First-principles data

vacancy-ordered double perovskite Tl₂ZrCl₆ [Fm3̄m] by r2SCAN+rVV10, averaged at 300 K => avg. m_h* 1.60 m0
Li₃PS₄ [I4̄3m] by r2SCAN+rVV10, averaged at 300 K => avg. m_h* 1.06 m0
RbFeS₂ [C2/c] by r2SCAN+rVV10, averaged at 300 K => avg. m_h* 1.34 m0
BiCl3 [Pnma] by r2SCAN+D4, averaged at 300 K => avg. m_h* 2.40 m0
MnPtBr₆ [R3̄] by r2SCAN+U+rVV10, averaged at 300 K => avg. m_h* 2.63 m0
Li2CN2 [I4/mmm] by a calculation of effective masses (r2SCAN on HSE06's structure, without spin-orbit coupling) => avg. m_h* 1.32 m0, electron density-of-states effective mass 0.90 m0, lightest principal electron mass 0.55 m0, largest principal value of the conduction-band effective mass tensor 2.62 m0, energy of the next band above the CBM at the same k-point, relative to the CBM 1.88 eV, m*_DOS,h 2.83 m0
cubic pyrochlore Ca₂Nb₂O₇ by r2SCAN, averaged at 300 K => avg. m_h* 2.78 m0
ScSI [Pmmn] by r2SCAN, averaged at 300 K => avg. m_h* 0.47 m0
KMn₂PSe [I4mm] by r2SCAN+rVV10, averaged at 300 K => avg. m_h* 0.49 m0
BiI2Br [C2/m] by r2SCAN+D4, averaged at 300 K => avg. m_h* 1.58 m0
Na₄CuAuAs₂ [Pmma] by r2SCAN+rVV10, averaged at 300 K => avg. m_h* 0.15 m0
Sr2GeO4 [Fddd] by r2SCAN, averaged at 300 K => avg. m_h* 3.01 m0
Rb₂Sn₂O₃ [C2/c] by r2SCAN+rVV10, averaged at 300 K => avg. m_h* 0.28 m0
AlSbO₄ [Cmmm] by r2SCAN, averaged at 300 K => avg. m_h* 1.38 m0
RbSb [P212121] by r2SCAN+rVV10, averaged at 300 K => avg. m_h* 1.01 m0
Ca2TiO4 [Pmc21] by r2SCAN, averaged at 300 K => avg. m_h* 7.21 m0
Ta₂Ni₃S₈ [Pbam] by r2SCAN, averaged at 300 K => avg. m_h* 2.63 m0
KCu₃S₂ [C2/m] by PBE, averaged at 300 K => avg. m_h* 0.837 m0
Zn₄Sb₂O₉ [P3̄c1] by r2SCAN, averaged at 300 K => avg. m_h* 1.66 m0
tetragonal PbTiO₃ by r2SCAN, averaged at 300 K => avg. m_h* 0.57 m0
inverse spinel MgGa₂O₄ [Imma] by r2SCAN, averaged at 300 K => avg. m_h* 1.85 m0
MoSBr [F4̄3m] by r2SCAN+rVV10, averaged at 300 K => avg. m_h* 12.809 m0
NaGe₂N₃ [Cmc2₁] by r2SCAN, averaged at 300 K => avg. m_h* 2.27 m0
pyrochlore La₂Sn₂O₇ by r2SCAN, averaged at 300 K => avg. m_h* 1.97 m0
CrSCl [Pmmn] by r2SCAN+rVV10, averaged at 300 K => avg. m_h* 0.92 m0
KCuAl₂Se₄ [Ama2] by r2SCAN+rVV10, averaged at 300 K => avg. m_h* 0.80 m0
Sr₂CdAs₂ [Cmc2₁] by r2SCAN, averaged at 300 K => avg. m_h* 0.47 m0
K3AuSO4 [P-43m] by r2SCAN+rVV10, without spin-orbit coupling, averaged at 300 K => avg. m_h* 0.83 m0
ilmenite-type CaSnO₃ by r2SCAN, averaged at 300 K => avg. m_h* 3.63 m0
tetragonal TlSe [I4/mcm] by r2SCAN, averaged at 300 K => avg. m_h* 0.52 m0; vs expt.: hole mass = 0.6 m_e (conductivity and Hall effect)
KMnBi [P4/nmm] by r2SCAN+rVV10, averaged at 300 K => avg. m_h* 0.67 m0
rhombohedral Cr₂S₃ [R3̄] by r2SCAN+rVV10, averaged at 300 K => avg. m_h* 1.06 m0